Simulation summary

Task: estimate the PBE result for trigonal SnSi2Ge3 (space group P3m1).
Answer: formation energy from the elements 0.08 eV per atom

Q: What does LDA give for V(Sc)^0 (site 2 of 3) in monoclinic ordered Sc0.75Al0.25N (space group C2/m) (48-atom host supercell)?
A: The theoretical largest energy gap near the Fermi level is 0.571 eV and the theoretical HOMO-LUMO gap is 0.000 eV.

Q: What does WC give for a (11-20)-oriented surface of rhombohedral PbSnSSe (space group R3m) (12.6-Å-thick slab)?
A: The EA is 3.43 eV.

Task: estimate the PBE+D3(BJ) result for HfZrS6 (space group Pm).
Answer: density 4.786 g/cm3, mean nearest-neighbour (NN) spacing 2.335 Å, a-axis lattice constant 5.064 Å, lattice parameter b 3.591 Å, length of lattice vector c 8.884 Å and cell angle beta (conventional cell) 97.07 degrees

Q: What does rev-vdW-DF2 give for an ultrathin sheet of orthorhombic ordered GeS0.5Se0.5 (space group Pmc2_1) (3 monolayers) (remark: doubtful)?
A: The VBM depth below vacuum is 4.91 eV.
When GeS0.5Se0.5 (alloy, Pnma) is measured, the ionisation energy is 5.6 eV (XPS).

Task: estimate the PBEsol result for a (1 1 0)-oriented surface of tetragonal FeCo4 (space group I4/mmm) (5.2-Å-thick slab).
Answer: magnetic moment 1.93 Bohr magnetons per atom

Q: What does PBE give for matlockite-type SrFCl?
A: The average volume per atom is 20.5 Å^3/atom.
Experimentally, it has a volume of 19.74 Å³/atom (diffraction).

Task: estimate the r²SCAN result for Co(Ta)^0 in tetragonal TaIrCo2 (space group P4/mmm) (32-atom host supercell).
Answer: mean density of states in a window of roughly ±0.4 eV centred on E_F 0.663 states/eV per atom, spin polarization around the Fermi energy -59.05 % and maximum local spin moment 2.236 Bohr magnetons

Q: What does SevenNet-l3i5 (machine-learned potential) give for V(N)^0 in antiperovskite Ti3TlN (supercell size: 35 atoms, reference: pure elements)?
A: The defect formation energy is 3.46 eV.

Task: estimate the r²SCAN result for V(P)^0 (site 1 of 2) in trigonal Al3P2As (space group P3m1) (supercell size: 24 atoms, reference: pure elements).
Answer: defect formation energy 4.51 eV

Task: estimate the PBEsol result for P(Ru)^0 in hexagonal ScRuP (space group P-62m) (supercell size: 27 atoms, reference: pure elements).
Answer: defect formation energy 1.30 eV

Q: What does PBEsol give for a (1 1 0)-oriented surface of tetragonal SrCu2Sb2 (space group P4/nmm) (4.5-Å-thick slab)?
A: The specific surface energy is 0.65 J m⁻².

Task: estimate the PW91 result for a (1 1 0)-oriented surface of rock salt zirconium(III) nitride (space group Fm-3m) (11.4-Å-thick slab) (remark: doubtful: it includes the strain energy of another functional's geometry).
Answer: specific surface energy 2.57 J m⁻²

Q: What does PET-OMat-S (machine-learned potential) give for a (11-20)-oriented surface of rhombohedral Pb3CdS4 (space group R-3m) (4.2-Å-thick slab)?
A: The specific surface energy is 0.14 J m⁻².

Task: estimate the PBE result for a (1 0 0)-oriented surface of orthorhombic ordered GaP0.8As0.2 (space group Imm2) (7.9-Å-thick slab).
Answer: mean nearest-neighbour (NN) spacing 2.369 Å, height difference between the highest and lowest nuclei in the film 6.620 Å and min. internuclear distance 2.347 Å

Task: estimate the PBE+D3(BJ) result for trigonal Li3Ag3Cl5Br (space group P3m1).
Answer: theoretical largest energy gap near the Fermi level 1.562 eV and theoretical HOMO-LUMO gap 1.562 eV

Task: estimate the r2SCAN+D3(BJ) result for a (11-20)-oriented surface of rhombohedral ordered Hg0.8Zn0.2S (space group R3m) (8.3-Å-thick slab).
Answer: theoretical E_g^dir 1.180 eV

Q: What does PBEsol give for Zn(Al) (5-fold site) in tetragonal BaAl4 (space group I4/mmm) (substitution level 1/20)?
A: The substitution energy E_sub is -0.17 eV.

Task: estimate the PBE result for a (1 0 0)-oriented surface of tetragonal ZrGeSb (space group P4/nmm) (7.6-Å-thick slab).
Answer: workfunction 4.00 eV

Task: estimate the PBE result for a (0 0 1)-oriented surface of monoclinic TiNbO4 (space group P2_1/c) (5.1-Å-thick slab).
Answer: specific surface energy 0.88 J m⁻²

Q: What does r2SCAN+rVV10 give for Cd(In) (site 1 of 4) in triclinic ordered InP0.75As0.25 (space group P1) (substitution level 1/16)?
A: The theoretical largest energy gap near the Fermi level is 0.834 eV and the theoretical HOMO-LUMO gap is 0.000 eV.

Q: What does PBE give for In(Si) in c-elemental silicon (substitution level 1/32)?
A: The a-axis lattice constant is 5.502 Å, the mean dopant-site bond length (CN = 4) is 2.550 Å and the relative variation of the volume per atom is 1.822 %.

Task: estimate the MACE-MPA-0 (machine-learned potential) result for Al(i)^0 in hcp aluminium (space group P6_3/mmc) (supercell size: 48 atoms, reference: pure elements).
Answer: defect formation energy 2.23 eV

Q: What does revTPSS give for HfZrTi2Si4 (space group Pm)?
A: The mean density of states in a window of roughly ±0.4 eV centred on E_F is 0.346 states/eV per atom.

Task: estimate the revPBE result for a (0 1 0)-oriented surface of orthorhombic TaIrSi2 (space group Pmn2_1) (11.2-Å-thick slab).
Answer: workfunction 4.03 eV

Task: estimate the MACE-MPA-0 (machine-learned potential) result for cubic ordered Sn0.75Si0.25C (space group P-43m).
Answer: average volume per atom 14.8 Å^3/atom

Q: What does PET-OMat-S (machine-learned potential) give for Cu3VSe3S (space group R3m)?
A: The S-wave velocity of the polycrystalline material is 2.081 km/s and the θ_D^el is 247.4 K.

Q: What does PBE+D3(BJ) give for Bi(Sn) in trigonal TiSnS2Se2 (space group P3m1) (substitution level 1/4)?
A: The mean density of states in a window of roughly ±0.4 eV centred on E_F is 0.260 states/eV per atom.

Task: estimate the PBEsol result for a (11-20)-oriented surface of trigonal CaZn2P2 (space group P-3m1) (8.0-Å-thick slab).
Answer: VBM depth below vacuum 4.22 eV
As measured, CaZn2P2 (P-3m1) has an ionisation energy of 5 eV (powder, photoelectron yield spectroscopy).

Task: estimate the PBE+D3(BJ) result for triclinic ordered TiBr1.5Cl2.5 (space group P1).
Answer: formation energy from the elements -1.56 eV per atom

Task: estimate the PET-OMAD-S (machine-learned potential) result for Ge2Si (space group C2/m).
Answer: average volume per atom 21.7 Å^3/atom

Task: estimate the PET-OMat-S (machine-learned potential) result for a neutral Zn vacancy (next to 2 S and 2 Te) in Cd2ZnSeSTe (space group Pmm2) (24-atom cell, from the pure elements).
Answer: defect formation energy 2.60 eV